{"formula": "NbNiAl2", "sg": "I-4m2, no. 119", "case": "Cd incorporated on the Al sublattice (site 2 of 2), 10% Cd doping", "xc": "MS1", "density of states N(E) averaged over approximately E_F ± 0.4 eV [states/eV per atom]": 0.718}
{"formula": "SrSn2Se3", "sg": "P-3m1, no. 164", "case": "(10-10) surface, film 7.4 angstroms in thickness", "xc": "DFT-HSE06", "electron affinity χ [eV]": 4.3}
{"formula": "Ba2ZrPdO6", "sg": "Fm-3m", "case": "neutral O vacancy, 40-atom cell, from the pure elements", "xc": "DFT-HSE06", "remark": "doubtful: it includes the strain energy of another functional's geometry", "energy of formation [eV]": 2.0}
{"formula": "Ga3AlN4", "sg": "I-42m", "case": "neutral Al-on-Ga antisite (site 1 of 2), 32-atom cell", "xc": "DD-r2SCANH", "computed maximum bandgap in the neighbourhood of the Fermi energy [eV]": 4.213, "computed energy gap between occupied and unoccupied states [eV]": 4.213, "measured": "Ga3AlN4 (alloy, P63mc): band gap = 3.95 eV (film, 106 nm, 300 K, spectroscopic ellipsometry)"}
{"formula": "Au8Ge", "sg": "I4/mmm", "case": "(110) surface, 18.5 Å film", "xc": "HSE03", "E_vac − E_F [eV]": 4.8}
{"formula": "Mn3Fe2Co", "sg": "Cmm2, no. 35", "case": "(010) surface, film 5.9 angstroms in thickness", "xc": "DFT-r2SCAN", "E_vac − E_F [eV]": 4.2}
{"formula": "La2GaTe", "sg": "R-3m, no. 166", "case": "(11-20) surface, film 10.8 angstroms in thickness", "xc": "DFT-HSE06", "density of states N(E) averaged over approximately E_F ± 0.2 eV [states/eV per atom]": 0.436}
{"formula": "PtAl2", "case": "(311) film, about 7 Å thick", "xc": "DFT-HSE06", "computed band gap [eV]": 0.0}